At the DFT-LDA level, orthorhombic PbF$_2$(010) (7.7 Å film) shows an electron affinity χ of 2.65 eV.

At the r2SCAN+rVV10 level, a free-standing 2D crystal of SbOBr (space group P4/nmm, #129) (1 layer) shows an electron affinity χ of 4.96 eV.

According to PBEsol0, the (100) surface of Ca4P2O (space group I4/mmm) (11.3 Å film) has an electron affinity χ of 2.20 eV.

According to r2SCAN+rVV10, a free-standing 2D crystal of 4H-SnS$_2$ (1 layer) has an electron affinity χ of 5.18 eV. As measured, SnS2 (P-3m1) has an electron affinity of 4.16 eV (single crystal, 300 K, slight surface contamination, possible band bending, XPS and IPES).

According to SCAN, a sheet of In5GaTe4Se2 has an electron affinity χ of 3.78 eV.

At the DFT (PBE) level, the (11-20) surface of ScAlN2 (space group P3m1) (5.0 Å film) shows an electron affinity χ of 2.57 eV.

At the PBE+D3(BJ) level, a free-standing 2D crystal of LaYGeI$_2$ (space group R3m, #160) (1 layer) (remark: doubtful) shows an electron affinity χ of 4.53 eV.

According to HSE06@PBE, a (100) thin film of HfO$_2$ (hafnium oxide) (about 10 Å thick) has an electron affinity χ of 2.34 eV.

At the DFT (r2SCAN) level, the (010) facet of Nb$_2$Se$_3$ (niobium selenide) (space group P2$_1$/m, #11) (3.4 Å film) shows an electron affinity χ of 4.66 eV.

At the PW91 level, β-Ga$_2$O$_3$(100) (space group C2/m, #12) (12.1 Å film) shows an electron affinity χ of 5.11 eV. In the lab, it shows an electron affinity of 4 eV (single crystal, (100) face, photoemission spectroscopy).

At the DFT (PBEsol) level, ordered Cd$_{0.5}$Zn$_{0.5}$Se(010) (space group Pmc2$_1$, #26) (14.4 Å film) shows an electron affinity χ of 4.33 eV.

According to DFT (r2SCAN), the (11-20) surface of HgZn4Se3Te2 (space group R3m) (8.3 Å film) has an electron affinity χ of 3.80 eV.

According to DFT (PBEsol), ordered GeS$_{0.5}$Te$_{0.5}$(010) (space group Cm, #8) (6.0 Å film) has an electron affinity χ of 4.23 eV.

According to PBE0@PBE, the (11-20) surface of KInS2 (space group R-3m) (3.9 Å film) has an electron affinity χ of 2.05 eV.

According to DFT (PBE), the (100) surface of AuPS4 (space group I-4) (16.4 Å film) has an electron affinity χ of 5.42 eV.

At the DFT (PBEsol) level, ordered GaP$_{0.5}$As$_{0.5}$(11$\bar{2}$0) (space group P3m1, #156) (5.9 Å film) shows an electron affinity χ of 4.57 eV.